{"compound": "Al4As3Sb", "space_group": "P3m1", "method": "PET-OMAD-S (machine-learned potential)", "ΔHf [eV atom⁻¹]": -0.3}
{"compound": "KO3Cl phase II", "space_group": "R3m", "method": "PBEsol", "bulk modulus B [GPa]": 17}
{"compound": "diamond (C)", "system": "biaxially strained by +1.6% in the (001) plane", "method": "LCBOP (force field)", "strain energy [meV atom⁻¹]": 10.04, "average in-plane normal stress (+ tensile, − compressive) [GPa]": 17.05}
{"compound": "MgAl", "space_group": "Fd-3m, No. 227", "method": "RPBE+SOC", "DOS within ~0.2 eV of EF [states/eV per atom]": 0.424, "average vF [10⁵ m/s]": 9.827}
{"compound": "KNa2CuO2", "space_group": "I4mm", "system": "at 4 GPa", "method": "PBEsol", "electron band mass [m₀]": 0.90}
{"compound": "fluorite-type AuGa2", "observed": "volume = 18.57 Å³/atom (diffraction)", "method": "RPBE+D3", "average volume per atom [Å^3/atom]": 19}
{"compound": "antiperovskite Ca3SnN", "method": "PBEsol", "remark": "doubtful", "dimensionless electron–phonon coupling λel-ph": 0.378}
{"compound": "2H-CuYO2", "space_group": "P63/mmc", "method": "PET-OMAD-S (machine-learned potential)", "C44 [GPa]": 37.27, "polycrystalline Poisson's ratio ν (Hill average)": 0.307}
{"compound": "c-BN", "system": "under 6 GPa", "observed": "BN (hexagonal layered, P63/mmc): smallest direct gap = 6.36 eV (film, 300 K, photocurrent excitation spectroscopy)", "method": "GFN1-xTB (tight binding)", "computed minimum direct energy gap [eV]": 10.00}
{"compound": "2H-ZnS", "system": "under 16 GPa", "observed": "ZnS (P63mc) at ambient pressure: volume = 19.81 Å³/atom (diffraction)", "method": "PBE+rVV10L+U", "average volume per atom [Å^3/atom]": 16}
{"compound": "Zr2TaWN2", "space_group": "P4mm, No. 99", "method": "revPBE", "DOS within ~0.2 eV of EF [states/eV per atom]": 0.839}
{"compound": "tetragonal LaC2", "space_group": "I4/mmm, No. 139", "system": "biaxially strained by -1.2% in the (001) plane", "method": "PBEsol", "basal-plane resistivity scaling figure of merit (ρ0λ) [10⁻¹⁶ Ω m²]": 13.56, "c-axis resistivity scaling figure of merit (ρ0λ) [10⁻¹⁶ Ω m²]": 9.756, "strain energy [meV atom⁻¹]": 3.597, "average in-plane normal stress (+ tensile, − compressive) [GPa]": -2.978}
{"compound": "HfTiSi4", "space_group": "F222", "method": "PBEsol", "bulk modulus B [GPa]": 148}
{"compound": "Mo", "space_group": "Im-3m, No. 229", "system": "shear strain of +0.75% between the [110] and [001] directions", "observed": "Mo (Im-3m): product of resistivity and mean free path = 7.7 10⁻¹⁶ Ω m² (film, 295 K, by Fuchs' model, Fuchs-Sondheimer fit of resistivity against thickness); unstrained Mo (Im-3m): plasma energy = 7.2 eV (295 K, Drude fit)", "method": "PBE", "DOS within ~0.2 eV of EF [states/eV per atom]": 0.634, "average vF [10⁵ m/s]": 7.814, "Drude ħω_p (rms average over x, y and z) [eV]": 8.572, "direction-averaged ρλ [10⁻¹⁶ Ω m²]": 6.041, "strain energy [meV atom⁻¹]": 0.298, "stress in shear [GPa]": 0.814}
{"compound": "body-centered cubic W", "observed": "volume = 15.85 Å³/atom (diffraction)", "method": "PBEsol", "average volume per atom [Å^3/atom]": 16}
{"compound": "WSiC2", "space_group": "P-4m2", "method": "AM05", "DOS within ~0.2 eV of EF [states/eV per atom]": 0.680, "average vF [10⁵ m/s]": 4.002}
{"compound": "MoP", "space_group": "I4_1md, No. 109", "method": "PBE", "DOS within ~0.2 eV of EF [states/eV per atom]": 0.626, "average vF [10⁵ m/s]": 3.862}
{"compound": "Hf2ZrTaN4", "space_group": "I-4m2", "method": "PBEsol", "remark": "without LO-TO splitting", "top zone-centre optical mode [cm-1]": 572}
{"compound": "CoAgAl3", "space_group": "P3m1, No. 156", "system": "using the CoCuAl3 cell parameters", "method": "PBEsol", "c-axis resistivity scaling figure of merit (ρ0λ) [10⁻¹⁶ Ω m²]": 24.61}
{"compound": "Na4H3Cl", "space_group": "Pm-3m, No. 221", "method": "AM05", "electron band mass [m₀]": 0.48}
{"compound": "T2-MgAl2C2", "observed": "volume = 11.49 Å³/atom (298 K, diffraction)", "method": "PBEsol", "average volume per atom [Å^3/atom]": 11}
{"compound": "NiI", "space_group": "Fm-3m", "method": "r²SCAN", "dimensionless electron–phonon coupling λel-ph": 0.445, "electronic mean free path at room temperature [nm]": 5.402}
{"compound": "BeZnSeTe", "space_group": "P3m1, No. 156", "system": "biaxially strained by -0.75% in the (0001) plane", "method": "PET-MAD-S 1.6 (machine-learned potential)", "average volume per atom [Å^3/atom]": 22}
{"compound": "InAlO3", "space_group": "R3m, No. 160", "system": "biaxially strained by -1.2% in the (0001) plane", "method": "PW91", "electron band mass [m₀]": 0.26}
{"compound": "vacancy-ordered double perovskite Cs2SnCl6", "system": "biaxially strained by +1% in the (001) plane", "method": "r²SCAN", "strain energy [meV atom⁻¹]": 0.142, "average in-plane normal stress (+ tensile, − compressive) [GPa]": 0.182}
{"compound": "alpha-Ta", "system": "under 3 GPa", "observed": "Ta (Im-3m) at ambient pressure: plasma energy = 7.2 eV (295 K, Drude fit)", "method": "revPBE", "DOS within ~0.2 eV of EF [states/eV per atom]": 1.281, "average vF [10⁵ m/s]": 6.212, "Drude ħω_p (rms average over x, y and z) [eV]": 9.185, "direction-averaged ρλ [10⁻¹⁶ Ω m²]": 4.092}
{"compound": "zinc-blende GaAs", "space_group": "F-43m, No. 216", "observed": "band gap = 1.5 eV (zincblende)", "method": "GW (G0W0@PBE)", "computed minimum direct energy gap [eV]": 0.990}
{"compound": "ordered Zn0.25Cd0.75O", "space_group": "Pm-3m, No. 221", "method": "PBEsol", "bulk modulus B [GPa]": 153}
{"compound": "body-centered cubic Ba", "system": "under 1.5 GPa", "observed": "Ba (Im-3m) at ambient pressure: C44 = 9.5 GPa (300 K, inelastic neutron scattering), longitudinal speed of sound = 2080 m/s (295 K), Debye temperature = 110 K (compiled low-temperature limit); Ba (W type (bcc), Im-3m) at ambient pressure: transverse speed of sound = 1160 m/s; Ba (bcc (A2), Im-3m) at ambient pressure: Poisson's ratio = 0.276", "method": "LDA", "C44 [GPa]": 13.69, "polycrystalline Poisson's ratio ν (Hill average)": 0.269, "longitudinal acoustic velocity (polycrystalline average) [km s⁻¹]": 2.175, "isotropic aggregate VS [km s⁻¹]": 1.223, "Debye temperature from elastic constants [K]": 111.8}
{"compound": "NaTaP2", "space_group": "R-3m, No. 166", "method": "SevenNet-l3i5 (machine-learned potential)", "C44 [GPa]": 42.10, "polycrystalline Poisson's ratio ν (Hill average)": 0.320, "longitudinal acoustic velocity (polycrystalline average) [km s⁻¹]": 4.304, "isotropic aggregate VS [km s⁻¹]": 2.216, "Debye temperature from elastic constants [K]": 275.9}
{"compound": "body-centered cubic V", "system": "biaxially strained by +1.5% in the (110) plane", "method": "MEAM (force field)", "strain energy [meV atom⁻¹]": 3.920, "average in-plane normal stress (+ tensile, − compressive) [GPa]": 2.965}
{"compound": "rock-salt ScSb", "observed": "volume = 25.05 Å³/atom (diffraction)", "method": "PBEsol", "average volume per atom [Å^3/atom]": 24}